{"compound": "RhF4 (rhodium(IV) fluoride)", "space_group": "Cmmm", "method": "r²SCAN+rVV10", "average QTAIM charge of Rh [e]": 1.98, "average QTAIM charge of F [e]": -0.50}
{"compound": "Ga3 In1 Sr2", "space_group": "Fmmm", "method": "DFT (r2SCAN)", "ε_2^inter(0.5 eV)": 15, "ε_2^inter(0.75 eV)": 19, "ε_2^inter(1 eV)": 17, "ε_2^inter(1.25 eV)": 11, "ε_2^inter(1.5 eV)": 15, "ε_2^inter(2 eV)": 15}
{"compound": "Bi2 In1 Pd7", "space_group": "I4/mmm", "method": "DFT (r2SCAN)", "4d orbital population per Pd atom (occupied states)": 9.4, "normalized first moment of the occupied Pd 4d projected density of states about E_F [eV]": -2.77, "5s orbital population per In atom (occupied states)": 1.1, "normalized first moment of the occupied In 5s projected density of states about E_F [eV]": -6.13, "5p orbital population per In atom (occupied states)": 1.9, "normalized first moment of the occupied In 5p projected density of states about E_F [eV]": -3.74}
{"compound": "As4 Ba5", "space_group": "Cmce", "method": "r²SCAN with spin–orbit coupling", "valence-band spin-splitting energy [meV]": 0.00, "valence-band spin-splitting strength α_v [eV Å]": 0.00, "SOC-induced conduction-band spin splitting [meV]": 0.00, "CB spin-splitting coefficient α [eV Å]": 0.00}
{"compound": "Y3IrC4", "space_group": "C2/m", "method": "DFT (r2SCAN)", "(ρλ)_max (worst transport axis) [×10⁻¹⁶ Ω m²]": 53.9}
{"compound": "FeSn (iron monostannide)", "space_group": "Pmma", "method": "DFT (r2SCAN)", "formation energy per atom [eV/atom]": 0.2}
{"compound": "MgFeSiO4 olivine", "method": "r²SCAN+U", "Pugh's ductility index (B/G)": 1.98, "longitudinal speed of sound [km s⁻¹]": 7.68, "transverse sound velocity [km s⁻¹]": 4.22, "mean acoustic wave velocity [km s⁻¹]": 4.70, "T_Debye [K]": 637, "minimum lattice thermal conductivity [W m⁻¹ K⁻¹]": 1.9, "experiment": "longitudinal speed of sound = 7.45 km/s (olivine structure, polycrystal, bulk density 3.732 g/cm3), transverse speed of sound = 4.18 km/s (olivine structure, polycrystal, bulk density 3.732 g/cm3), Debye temperature = 800 K (olivine (α), 350 to 700 K, calorimetric, mean over 350-700 K, from heat capacity)"}
{"compound": "Ir2 Ni1", "space_group": "P-3m1", "method": "DFT (r2SCAN)", "formation energy per atom [eV/atom]": 0.0}
{"compound": "Cu1 N1 Ti3", "space_group": "Cmcm", "method": "DFT (r2SCAN)", "N quadrupolar coupling magnitude [MHz]": 0.128, "max. NQR freq. (N) [MHz]": 0.123}
{"compound": "pyrochlore yttrium digermanate", "space_group": "Fd-3m", "method": "r²SCAN shifted to the HSE06 gap", "n_∞": 1.95, "optical permittivity ε_opt": 3.80, "n(589 nm)": 1.98, "V_d": 50, "threshold energy for direct absorption of 1 per micrometer [eV]": 5.60, "calculated energy difference ΔE (absorption onset minus band gap) [eV]": 0.41, "experiment": "Y2Ge2O7 (P41212): refractive index = 1.84"}
{"compound": "Ce1 Li1 S3 Sr1", "space_group": "Pnma", "method": "DFT (r2SCAN)", "m*_DOS (electrons) [m0]": 2.3, "effective density of states at the conduction band edge at 300 K [cm^-3]": 8.6e+19, "E(next same-spin CB) − E(lowest CB) [eV]": 0.00, "hole density-of-states effective mass [m0]": 31, "effective valence band density of states (300 K) [cm^-3]": 4.3e+21, "energy separation to the next valence band of the same spin [eV]": 0.00}
{"compound": "Ba2BiAlS5", "space_group": "Pnma", "method": "r²SCAN+rVV10", "hole effective mass along [100] [m0]": 1.6, "hole eff. mass (b direction) [m0]": 5.4, "hole effective mass along the c axis [m0]": 9.6}
{"compound": "Ba2NdNbO6 (barium neodymium niobate)", "space_group": "Fm-3m", "method": "hybrid DFT (HSE06)", "remark": "4f levels left out", "calculated band-gap energy [eV]": 4.5, "experiment": "Ba2NdNbO6 (C2/m): band gap = 3.9 eV (nanostructure, UV-visible absorption)"}
{"compound": "As2 La6 Se3 Te1", "space_group": "C2/m", "method": "r²SCAN+rVV10", "5d-projected local density of states at the Fermi level per eV per lanthanum atom": 0.62, "4f-projected local density of states at the Fermi level per eV per lanthanum atom": 0.13, "4s-projected local density of states at the Fermi level per eV per arsenic atom": 0.001, "4p-projected local density of states at the Fermi level per eV per arsenic atom": 0.070, "5s-projected local density of states at the Fermi level per eV per tellurium atom": 0.002, "5p-projected local density of states at the Fermi level per eV per tellurium atom": 0.057}
{"compound": "Au5 Cu2", "space_group": "C2/c", "method": "DFT (r2SCAN)", "d_NN(Cu–Au) [angstrom]": 2.68, "NN Au–Au separation [angstrom]": 2.78}
{"compound": "Ca2YMn3O9", "space_group": "Pnma", "method": "r²SCAN+U", "net spin moment [μ_B/atom]": 0.7}
{"compound": "B1 Ca1 Pt3", "space_group": "P-6m2", "method": "DFT (r2SCAN)", "mean Ca Bader volume [Å^3]": 11.9, "mean Pt Bader volume [Å^3]": 19.8, "mean B Bader volume [Å^3]": 6.2}
{"compound": "ThFe2Al10", "space_group": "Cmcm", "method": "DFT (r2SCAN)", "largest spin magnetic moment in an atom-centered sphere [Bohr magnetons]": 1.03, "splitting between spin-up and spin-down bands averaged over the top 1 eV of filled states [eV]": 0.031, "splitting between spin-up and spin-down bands averaged over the bottom 1 eV of empty states [eV]": 0.039, "energy change from the most favourable altermagnetic order to the most favourable competing order [meV per magnetic atom]": -5.2}
{"compound": "F1 N5 Y6", "space_group": "C2/m", "method": "DFT (r2SCAN)", "calculated band-gap energy [eV]": 0.0}
{"compound": "F7 Mo1 Sr1", "space_group": "P2_1", "method": "r²SCAN+U", "conduction-band effective mass [m0]": 47.00}
{"compound": "Hf1 Mg1 Pt1 Ru1", "space_group": "F-43m", "method": "DFT (r2SCAN)", "L*": 73, "CIELAB a*": 4, "CIELAB yellow-blue coordinate b*": 6, "CIE 1976 a,b chroma": 7}
{"compound": "C3 Ga3 Hf4 Ti2", "space_group": "C2/c", "method": "DFT (r2SCAN)", "d_NN(Ti–C) [angstrom]": 2.14, "d_NN(Hf–C) [angstrom]": 2.25, "d_NN(Ti–Ga) [angstrom]": 2.83}
{"compound": "C2 Nb2 Sc1", "space_group": "C2/c", "method": "DFT (r2SCAN)", "V/N [Å3/atom]": 14}
{"compound": "Cl1 Cs2 I3 Sn1", "space_group": "Immm", "system": "tin-119 Mössbauer spectra", "method": "r²SCAN+rVV10", "Sn Mössbauer isomer shift with respect to CaSnO3 or SnO2 [mm/s]": 4.02, "quadrupole splitting (QS) at the Sn site [mm/s]": -0.37, "electric field gradient V_zz at Sn [×10²¹ V/m²]": 4.06, "asymmetry parameter η of the Sn EFG tensor": 0.81}
{"compound": "C1 La1 P1 Ru2", "space_group": "Cmcm", "method": "DFT (r2SCAN)", "5d orbital population per La atom (occupied states)": 2.2, "4f orbital population per La atom (occupied states)": 0.2, "normalized first moment of the occupied La 4f projected density of states about E_F [eV]": -2.47, "4d orbital population per Ru atom (occupied states)": 7.2, "normalized first moment of the occupied Ru 4d projected density of states about E_F [eV]": -3.05, "2p orbital population per C atom (occupied states)": 2.9}
{"compound": "TlMn2SnO6", "space_group": "P1", "method": "r²SCAN+U shifted to the HSE06 gap", "principal refractive index at 589 nm approximately along b*": 2.49, "n (λ = 589 nm, E at 26° to c)": 3.30, "RI at 589 nm (vibration direction 25° from a)": 3.51}
{"compound": "Ag4 Ba1 Mg8", "space_group": "I4/mmm", "method": "DFT (r2SCAN)", "bandwidth of hyperbolic dispersion [eV]": 0.00, "average interband contribution to Im(ε) in the 800–2500 nm range": 47}
{"compound": "LaRh2GaSb", "space_group": "P4/nmm", "method": "DFT (r2SCAN)", "electric field gradient V_zz at La [×10²¹ V/m²]": 0.18, "asymmetry parameter η of the La EFG tensor": 0.00, "La quadrupolar coupling magnitude [MHz]": 0.882, "max. NQR freq. (La) [MHz]": 0.189, "electric field gradient V_zz at Ga [×10²¹ V/m²]": 0.61, "asymmetry parameter η of the Ga EFG tensor": 0.00}
{"compound": "Mo1 V1 W4", "space_group": "C2/m", "method": "DFT (r2SCAN)", "V/N [Å3/atom]": 15}
{"compound": "double perovskite LiLa2SbO6", "method": "hybrid DFT (HSE06)", "calculated smallest valence-to-conduction band separation at the same k-point [eV]": 6.30, "calculated band gap including spin-orbit coupling [eV]": 6.00, "calculated smallest direct gap including spin–orbit coupling (SOC) [eV]": 6.26}
{"compound": "Cl1 Eu2 F3", "space_group": "P-4m2", "method": "r²SCAN shifted to the HSE06 gap", "n_∞": 1.70, "optical permittivity ε_opt": 2.88, "n(589 nm)": 1.74, "optical anisotropy Δn in the long-wavelength limit": 0.017, "Δn at 589 nm": 0.019, "V_d": 17}
{"compound": "CrMnIrGa", "space_group": "F-43m", "method": "DFT (r2SCAN)", "bare plasma frequency ω_pl [eV]": 4.13, "rms electron group velocity at E_F [×10⁵ m/s]": 4.72, "ρλ [×10⁻¹⁶ Ω m²]": 14.9, "current spin polarization [%]": 77}